DFT results

crystal & symmetry & case & functional & volume [Å³ per atom] & lab value \\
\hline
CdI2-type hafnium(IV) sulfide & - & - & r2SCAN+rVV10 & 22.2 & - \\
In$_{3}$SbBi$_{2}$ & Pmm2, No. 25 & (001)-plane biaxial strain: -2% & GGA-PBEsol & 28.4 & - \\
La$_{2}$Pd$_{4}$Ga$_{3}$Al$_{3}$ & P6/mmm, No. 191 & (10$\bar{1}$0)-plane biaxial strain: +2% & GGA-PBEsol & 18.5 & - \\
niobium(II) sulfide & P$\bar{6}$m2, No. 187 & - & WC & 15.2 & volume 15.55 Å³/atom (diffraction) \\
In$_{2}$PAs & Pca2$_{1}$, No. 29 & - & PBE+D3 & 25.4 & - \\
TiNbAlC & P$\bar{3}$m1, No. 164 & - & LDA & 13.8 & - \\
Sc$_{2}$YGaAs$_{4}$ & Pmmm, No. 47 & at a pressure of 5 GPa & GGA-PBEsol & 19.7 & - \\
1T-platinum(IV) selenide & - & (0001)-plane biaxial strain: -2% & vdW-DF-cx & 20.8 & unstrained PtSe2 (P-3m1): volume 20.18 Å³/atom (diffraction) \\
fluorite-type MgF2 & Fm-3m & - & GGA-PBE & 10.5 & MgF2 (P42/mnm): volume 10.73 Å³/atom (diffraction) \\
rutile SnO2 & P42/mnm & at 6 GPa & GGA-PBEsol & 12.2 & SnO2 (P42/mnm) at ambient pressure: volume 11.92 Å³/atom (diffraction) \\
Au$_{3}$Ag$_{3}$Sn$_{2}$ & Pmm2, No. 25 & at a pressure of 2.5 GPa & SevenNet-0 (machine-learned potential) & 19.5 & - \\
HgZn$_{5}$Te$_{6}$ & Cm, No. 8 & (100)-plane biaxial strain: -3% & PET-MAD-S 1.6+D3(BJ) (machine-learned potential) & 27.8 & - \\
Pb2LaNbO6 & Pmm2 & - & LDA & 16.5 & - \\
Sn$_{3}$S$_{5}$Se & P3m1, No. 156 & +3% strain applied along the [0001] axis & PBE+D3(BJ) & 23.5 & - \\
CdZnGeO$_{4}$ & Imma, No. 74 & (010)-plane biaxial strain: +1.5% & GGA-PBEsol & 11.7 & - \\
Si3GeGa2 & F222 & - & r²SCAN & 16.8 & - \\